Calculated properties

With HSE, we obtain for CdLiCsSe₂ (space group P2/c) a volume of 29.3 Å³/atom.
Calculations on Al₂GaB₂Sb₅ (space group R3m) (R3m order with 20% unlike pairs) with GGA-PBEsol yield a volume of 24.4 Å³/atom.
With GGA-PBEsol, we obtain for TaWIr3Co3 (space group Amm2) a volume of 13.1 Å³/atom.
With HSE, we obtain for PdPbSe₂O₆ (space group C2/c) a volume of 16.4 Å³/atom.
Calculations on Al₆ScCa (space group P4/mmm) with N12 yield a volume of 18.3 Å³/atom.
Calculations on Rb2TeSeS4 (space group P1) (+2.4% uniaxial strain along [001]) with PET-OMat-S (machine-learned potential) yield a volume of 33.2 Å³/atom.
With PET-OMat-S (machine-learned potential), we obtain for NiRbO₆I (space group P312) (at 4.5 GPa) a volume of 14.6 Å³/atom.
With GGA-PBEsol, we obtain for InFe₆Sb (space group P4/mmm) (+2.4% biaxial strain in the (001) plane) a volume of 13.3 Å³/atom.
Calculations on Pd₇V₃ (space group C2/m) (no spin) with r²SCAN yield a volume of 14.3 Å³/atom.
Calculations on SrTeSe₂ (space group P4mm) with HSE yield a volume of 29.3 Å³/atom.
Calculations on Mo2RuNiSi2 (space group F-43m) with GGA-PBEsol yield a volume of 15.0 Å³/atom.
Calculations on AlGa₄B₃As₈ (space group Pmm2) with r²SCAN yield a volume of 19.2 Å³/atom.
Calculations on AgRh₃Ir₂ (space group P3m1) (+1.5% uniaxial strain along [0001]) with SCAN+rVV10 yield a volume of 14.1 Å³/atom.
With SevenNet-l3i5 (machine-learned potential), we obtain for Zn₂SnCdTe₄ (space group Ama2) a volume of 34.9 Å³/atom.
With GGA-PBEsol, we obtain for Mn₂B (space group I4/mcm) (at 8 GPa) a volume of 8.3 Å³/atom. As measured, Mn2B (I4/mcm) at ambient pressure has a volume of 9.29 Å³/atom (diffraction).
Calculations on Bi₄ScY₃O₁₂ (space group Pm) with MACE-MPA-0 (machine-learned potential) yield a volume of 15.5 Å³/atom.
Calculations on NiPtCo₂Si₂ (space group P-4m2) with PET-OMat-S (machine-learned potential) yield a volume of 13.2 Å³/atom.
Calculations on ScOF (space group R-3m) with r²SCAN yield a volume of 10.8 Å³/atom. Measurements on ScOF (P21/c) find a volume of 11.46 Å³/atom (diffraction).
With HSE, we obtain for K₂Ca₂SbBi (space group P4mm) a volume of 40.2 Å³/atom.
With GGA-PBEsol, we obtain for PbCu₆ (space group R-3m) a volume of 13.7 Å³/atom.
Calculations on Re₂Ta₂STe₇ (space group P3m1) with r2SCAN+rVV10 yield a volume of 25.5 Å³/atom.
Calculations on Bi₂Zn₂Ba (space group P-3m1) with BEEF-vdW yield a volume of 33.2 Å³/atom.
With GGA-PBEsol, we obtain for Ba2ZnWO6 (space group Fm-3m) a volume of 13.3 Å³/atom. Measurements on it find a volume of 13.37 Å³/atom (diffraction).
With PET-OMat-S (machine-learned potential), we obtain for W₂Ca₆N₆O (space group R-3) (at 6 GPa) a volume of 15.7 Å³/atom.
With HSE, we obtain for Ag₂BaGeSSe₃ (space group Cm) (-1.5% uniaxial strain along [100]) a volume of 26.1 Å³/atom.
With r²SCAN, we obtain for Cd₂Pb₄Se₃Te₃ (space group Cm) (at 1.5 GPa) a volume of 29.0 Å³/atom.
Calculations on Mg₂BaSi₂O₇ (space group C2/c) (+1% uniaxial strain along [100]) with GGA-PBEsol yield a volume of 13.2 Å³/atom. Experimentally, unstrained Mg2BaSi2O7 (C2/c) has a volume of 13.19 Å³/atom (diffraction).
With r²SCAN, we obtain for chalcopyrite AgGaS2 (space group I-42d) (-0.8% biaxial strain in the (100) plane) a volume of 21.4 Å³/atom. As measured, unstrained AgGaS2 (I-42d) has a volume of 21.15 Å³/atom (diffraction).
With HSE06+D3, we obtain for C₂₄H₁₅F₆O₈NS₈ (space group P-1) a volume of 10.7 Å³/atom.
With r²SCAN, we obtain for BiGa2AlN4 (space group Fmm2) a volume of 13.1 Å³/atom.
With r²SCAN, we obtain for Y2NiGe3 (space group P6/mmm) (-3% biaxial strain in the (11-20) plane) a volume of 18.7 Å³/atom.
With GGA-PBEsol, we obtain for Cr₃Ta₅ (space group P4/mmm) a volume of 15.2 Å³/atom.